First-principles data

RbZnSbI6 (P312) was studied in PBEsol, where its atomic volume equals 44 Å3/atom.
Within rMS-RPBEl, MnRh2In (R-3m) is found to have an atomic volume of 15 Å3/atom.
Experimentally, unstrained ZnS (F-43m) has a volume of 19.84 Å³/atom (diffraction). Within WC, zinc-blende ZnS (F-43m, no. 216) (+1% uniaxial strain along [110]) is found to have an atomic volume of 20 Å3/atom.
rhombohedral SrNiAuZn (R3m, no. 160) was studied in SCAN+rVV10, where its atomic volume equals 21 Å3/atom.
monoclinic Ga2AlNAs2 (Cm, no. 8) was studied in r2SCAN+D3(BJ)-ATM, where its atomic volume equals 19 Å3/atom.
rhombohedral InAl4P2Sb3 (R3m, no. 160) was studied in r²SCAN, where its atomic volume equals 27 Å3/atom.
Within CHGNet 0.3.0 (machine-learned potential), hexagonal RbY2InS4 (P-6m2, no. 187) (+2% biaxial strain in the (11-20) plane) is found to have an atomic volume of 28 Å3/atom.
Within r2SCAN+D3(BJ), tetragonal Sr2NbO4 (I4/mmm, no. 139) (at 10 GPa) is found to have an atomic volume of 14 Å3/atom.
triclinic Co4SbAs3S4 (P1, no. 1) was studied in PET-OMat-S+D3(BJ) (machine-learned potential), where its atomic volume equals 15 Å3/atom.
cubic MgLaCu2 (Fm-3m, no. 225) (+3.6% biaxial strain in the (111) plane) was studied in HSE12s, where its atomic volume equals 22 Å3/atom.
Within HISS, ScPb (Cmcm) is found to have an atomic volume of 25 Å3/atom.
Within OFR2, tetragonal BiAlO3 (P4mm, no. 99) is found to have an atomic volume of 12 Å3/atom.
trigonal Hf2TiPt9 (P-3m1, no. 164) (-1.5% biaxial strain in the (0001) plane) was studied in r²SCAN, where its atomic volume equals 15 Å3/atom.
Within PBEsol, orthorhombic Mg5S3SeTe (Imm2, no. 44) is found to have an atomic volume of 25 Å3/atom.
In4GaP4Sb (R3m) was studied in r2SCAN+D3(BJ), where its atomic volume equals 26 Å3/atom.
orthorhombic Sr2Mg2SiGe (Pmc21, no. 26) was studied in MACE-MPA-0 (machine-learned potential), where its atomic volume equals 26 Å3/atom.
In experiments on unstrained NbN (P-6m2), the volume is 10.44 Å³/atom (diffraction). Within r²SCAN, WC-type NbN (P-6m2, no. 187) (-1% biaxial strain in the (10-10) plane) is found to have an atomic volume of 11 Å3/atom.
MgZn2Hg3S5Se (Cm) was studied in PET-OMAD-S (machine-learned potential), where its atomic volume equals 23 Å3/atom.
trigonal In2Al4P3As3 (P3m1, no. 156) (-1% biaxial strain in the (0001) plane) was studied in PBEsol, where its atomic volume equals 23 Å3/atom.
Within PET-OMAD-S (machine-learned potential), cubic Cs2SrCdCl6 (Fm-3m, no. 225) is found to have an atomic volume of 31 Å3/atom.
monoclinic Sn7Ge (Cm, no. 8) (at 2 GPa) was studied in PBEsol, where its atomic volume equals 32 Å3/atom.
rhombohedral YPdCu4 (R3m, no. 160) was studied in r2SCAN-L, where its atomic volume equals 15 Å3/atom.
rhombohedral Ge4SF6 (R3, no. 146) (at 4.5 GPa) was studied in r2SCAN+D3(BJ), where its atomic volume equals 15 Å3/atom.
Li2TeIBr5 (Cm) (+2% uniaxial strain along [100]) was studied in PBEsol+D3(BJ), where its atomic volume equals 27 Å3/atom.